Y3Co2Ga9 [Immm] was studied in r2SCAN meta-GGA, where its E_form equals -0.5 eV atom⁻¹.

Within r2SCAN+rVV10, the (010) surface of RbBiZnTe3 [Cmcm] (remark: about 1.6 eV more on a face of like energy) is found to have an E_vac − E_CBM (semilocal DFT) of 2.72 eV and a depth of the valence band maximum below the vacuum level in semilocal DFT of 3.32 eV.

O_N in hexagonal GaN was studied in a hydrogen-like model (on r2SCAN's band mass) (remark: a hydrogen-like estimate), where its HSE06 donor ionization energy equals 0.03 eV and its deepest defect level from the nearest band edge (HSE06) equals 0.03 eV.

orthorhombic CaHfO3 was studied in a search for hops corrected in HSE06 (with a learned potential, which alone relaxed some or all structures) (remark: here with no correction for the supercell's size), where its V_O diffusion barrier E_mig for transport in all three directions at the HSE06 level equals 0.71 eV.

Cu8Ti15SiO40 [P1] was studied in r2SCAN meta-GGA, where its maximum atomic magnetic moment μ_max equals 0.66 μ_B, its magnetization equals 0.00 T and its energy of the lowest non-ferromagnetic order relative to the ferromagnetic state equals -20 meV per magnetic atom.

V_Te[0] in Pb3SnTe4 [P4/mmm] (under tellurium-rich conditions) was studied in r2SCAN+rVV10, where its energy of formation equals 2.2 eV.

Within HSE06 hybrid DFT, Sr6LaCr(BO3)6 [R-3] (remark: the magnetic order is undecided) is found to have a net magnetization of 0.1 μB/atom.

NbPdGe [Pnma] was studied in r2SCAN+rVV10, where its E_form equals -0.5 eV atom⁻¹.

Within GGA-PBEsol, double perovskite La2MgIrO6 is found to have a ρ_calc of 8.02 g/cm^3, a decomposition energy (negative if stable) of -6 meV per atom and a DOS at the Fermi level of 0.62 per eV per atom.

Within the study of adsorption in HSE06+D4 (starting from r2SCAN's structures), a (100)-oriented surface of Zr2N [P4_2/mnm] is found to have a ΔE_ads of Cl (HSE06-D4) of -3.59 eV.

A (012)-oriented surface of MnCo3B4 [Pm] (slab: large) was studied in r2SCAN meta-GGA, where its ΔE_ads(OH) at the r²SCAN level equals -0.91 eV.

Within r2SCAN+rVV10, the (201) surface of Cu3NbTe2Se2 [Cmm2] (remark: may be polar) is found to have a surface energy σ of 0.7 J/m2.

Pb2Bi2Se5 [Pnma] was studied in r2SCAN+rVV10, where its ρ_calc equals 7.67 g/cm^3, its decomposition energy (negative if stable) equals 32 meV per atom and its E_coh equals 3.27 eV atom⁻¹.

Within r2SCAN+U, Ba8Ca8CrMo7F56 [P1] (anion: F) is found to have a hydrolysis energy (forming HF) of 0.29 eV per H₂O.

Within r2SCAN meta-GGA, a (100)-oriented surface of rock-salt TiN (slab: large) is found to have a ΔE_N* (r2SCAN) of 1.16 eV.

Within HSE06 hybrid DFT, MgHgZn2Se4 [I-4] is found to have a theoretical VBM–CBM gap of 1.9 eV.

A (100)-oriented surface of Co5O8 [F-43m] was studied in r2SCAN meta-GGA, where its surface energy σ equals 0.9 J/m2.

Within r2SCAN+U, LiMnVO4 [Cmcm] is found to have a bulk modulus B of 100 GPa.

Within r2SCAN meta-GGA, Ca2HfO4 [Pbca] is found to have a bulk modulus B of 139 GPa.

Within r2SCAN meta-GGA, a (201)-oriented surface of tetragonal rutile SnO2 is found to have a surface energy σ of 1.8 J/m2.

Within r2SCAN meta-GGA, Ti6ZnSb [Pm-3] is found to have an E_form of -0.3 eV atom⁻¹.

Within r2SCAN+U, sarcopside-type Ni3(PO4)2 is found to have a theoretical VBM–CBM gap of 3.9 eV. Measurements on it find a band gap of 4.74 eV (powder, diffuse reflectance).

Ba2Cd(BO3)2 [C2/m] was studied in an estimate of Ce³⁺'s light (r2SCAN+U ΔSCF and a learned potential's force constants), where its estimated Stokes shift for trivalent cerium equals 0.40 eV and its estimated FWHM of each of the two Ce³⁺ emission bands at 300 K equals 251 meV.

Within HSE06 hybrid DFT, LaPdIn [P-62m] is found to have a theoretical VBM–CBM gap of 0.0 eV.